C10H10BrNS (P-1): theory against experiment

### Volume
| source | value | notes |
|---|---|---|
| r2SCAN+rVV10 | 10.69 Å³/atom | calculated |
| experiment | 11.04 Å³/atom | 153 K, diffraction |